Ca2PI (R-3m): theory against experiment

### Lattice constant a
| source | value | notes |
|---|---|---|
| r2SCAN | 4.307 Å | calculated |
| PBEsol | 4.248 Å | calculated |
| PBE | 4.31 Å | calculated |
| experiment | 4.31 Å | - |

### Lattice constant c
| source | value | notes |
|---|---|---|
| r2SCAN | 22.29 Å | calculated |
| PBE | 22.45 Å | calculated |
| PBEsol | 21.99 Å | calculated |
| experiment | 22.19 Å | - |

### Volume
| source | value | notes |
|---|---|---|
| r2SCAN+D4 | 29.46 Å³/atom | calculated |
| PBE | 30.03 Å³/atom | calculated |
| LDA | 27.36 Å³/atom | calculated |
| HSE06 | 29.85 Å³/atom | calculated |
| BLYP+D3(BJ) | 28.12 Å³/atom | calculated |
| optB88-vdW | 29.31 Å³/atom | calculated |
| r2SCAN | 29.75 Å³/atom | calculated |
| PET-MAD-S 1.6 (machine-learned potential) | 29.82 Å³/atom | calculated |
| PET-OMat-S+D3(BJ) (machine-learned potential) | 28.44 Å³/atom | calculated |
| PBEsol | 28.63 Å³/atom | calculated |
| r2SCAN+rVV10 | 29.22 Å³/atom | calculated |
| PET-OMAD-S (machine-learned potential) | 28.53 Å³/atom | calculated |
| PET-OMat-S (machine-learned potential) | 30.04 Å³/atom | calculated |
| PBE+D3(BJ) | 28.5 Å³/atom | calculated |
| experiment | 29.75 Å³/atom | diffraction |